Simulation summary

N2RuW (P3m1, trigonal) | SCAN (remark: doubtful: it includes the strain energy of another functional's geometry) | heat of formation: 0.16 eV/atom
rock salt CGe (Fm-3m, cubic), +3% biaxial strain in the (001) plane | PBEsol | volume per atom: 10.6 Å^3/atom
GeS2Sn, nanosheet, +1.5% uniaxial strain in its plane, at right angles to a shortest lattice vector | HSE06@PBE | EA: 3.67 eV
CdI2-type HfSe2 | r2SCAN+rVV10 | volume per atom: 25.2 Å^3/atom
AlTi (P-6m2, hexagonal) | PBE | heat of formation: -0.26 eV/atom [measured: AlTi (P4/mmm): formation enthalpy = -72.7 kJ/mol]
MgSSeZn (R3m, rhombohedral) | PBE | heat of formation: -1.05 eV/atom
Al6Pt3Rh (P3m1, trigonal) | PET-OMat-S (machine-learned potential) | heat of formation: -0.96 eV/atom
AlMn3 (I4/mmm, tetragonal), -2% biaxial strain in the (001) plane | PBEsol | total magnetic moment per atom: 0.39 μB/atom
NbO5Ta (Pmn21, orthorhombic), -0.75% biaxial strain in the (010) plane | PET-MAD-S 1.6+D3(BJ) (machine-learned potential) | total energy per atom referenced to zero strain: 1.914 meV/atom | average in-plane stress (tensile positive): -3.035 GPa
C2Cr3Fe3Ta6 (Imm2, orthorhombic) | PBE | lattice parameter a: 8.056 angstrom | unit-cell parameter b: 8.089 angstrom | c-axis length: 11.44 angstrom
GeNiRuSi (P21, monoclinic), +1% uniaxial strain along [010], other dimensions held | PBEsol | total energy per atom referenced to zero strain: 1.134 meV/atom | σ (uniaxial, tension positive): 2.992 GPa
orthorhombic tridymite (O2Si) (C2221, orthorhombic), +0.8% uniaxial strain along [100] | r2SCAN | total energy per atom referenced to zero strain: 0.167 meV/atom | σ (uniaxial, tension positive): 0.450 GPa